Simulation summary

HSE06 run on Sr5Au2O8 (I4/mmm) finished: theoretical energy gap = 3.0 eV
r2SCAN run on Na2PdGa (P6_3/mmc) finished: theoretical energy gap = 0.0 eV
DD-RSH-CAM with spin-orbit coupling run on Ag2In2SiSe6 (Cc) finished: theoretical energy gap = 1.8 eV [measured: optical gap 1.68 eV (single crystal, 300 K)]
HSE06 run on AlSnTe (R-3m) finished: theoretical energy gap = 0.4 eV
HSE06 run on hollandite TiO2 (I4/m) finished: theoretical energy gap = 4.2 eV [measured: TiO2 (TiO2(B)): band gap 3.0 eV (n-type)]
PBEsol run on SrWN3 (P1) finished: theoretical energy gap = 1.1 eV
r2SCAN run on LuPd2Si2 (I4/mmm) finished: theoretical energy gap = 0.0 eV [measured: band gap 0 eV (a metal, no gap)]
r2SCAN run on Li2IrH2 (I4/mmm) finished: theoretical energy gap = 0.0 eV
HSE06 run on half-Heusler TiNiSi finished: theoretical energy gap = 1.0 eV
HSE06 run on GaGeSbO6 (P4_2nm) finished: theoretical energy gap = 3.4 eV
r2SCAN run on Sc3TlB (Pm-3m) finished: theoretical energy gap = 0.0 eV
HSE06 run on K3CuMo2O8 (P2_1/c) finished: theoretical energy gap = 3.3 eV
HSE06 run on CsZnP (P-6m2) finished: theoretical energy gap = 1.5 eV
r²SCAN+rVV10 run on PbHgO2 (Pnma) finished: theoretical energy gap = 2.1 eV
r²SCAN+rVV10 run on Rb2HfI6 (P4/mnc) finished: theoretical energy gap = 2.5 eV
HSE06 run on VReO6 (P4mm) finished: theoretical energy gap = 0.7 eV
HSE06 run on Ca3YbS4 (Pm-3m) finished: theoretical energy gap = 1.4 eV
HSE06 run on rhombohedral SbI3 (R-3) finished: theoretical energy gap = 2.6 eV [measured: band gap 2.2 eV]
HSE06 with spin-orbit coupling run on TlSbTe2 (P6_3/mmc) finished: theoretical energy gap = 0.0 eV
HSE06 run on Zn2BeO3 (Cmc2_1) finished: theoretical energy gap = 3.9 eV
HSE06 run on Tl2Pb(SeO4)2 (R-3m) finished: theoretical energy gap = 4.9 eV
HSE06 run on CsSb5Te8 (C2/m) finished: theoretical energy gap = 0.6 eV
HSE06 run on ZrSeS (P-3m1) finished: theoretical energy gap = 1.3 eV [measured: band gap 1.46 eV (single crystal, n-type, approximate)]
HSE06 run on TlICl (P4/nmm) finished: theoretical energy gap = 1.9 eV
r2SCAN run on K2TiAs2O6 (R-3m) finished: theoretical energy gap = 2.1 eV
r2SCAN run on BaCuGe (P-6m2) finished: theoretical energy gap = 0.0 eV
DD-r²SCANH with spin-orbit coupling run on AgCdTaS4 (I222) finished: theoretical energy gap = 3.3 eV
G0W0 with spin-orbit coupling run on NbS2Br2 (C2/m) finished: theoretical energy gap = 2.7 eV
GW (G₀W₀@r²SCAN) run on KMgHF2 (P4/mmm), start: r²SCAN finished: theoretical energy gap = 9.7 eV
HSE06 run on KCdZn3P3 (R3m) finished: theoretical energy gap = 0.6 eV
HSE06 run on ilmenite-type LiTaO3 finished: theoretical energy gap = 6.1 eV [measured: LiTaO3 (R3c): band gap 4.8 eV (powder, UV-vis diffuse reflectance)]
HSE06 run on chalcopyrite CuInTe2 finished: theoretical energy gap = 1.0 eV [measured: band gap 0.95 eV (chalcopyrite, 298 K)]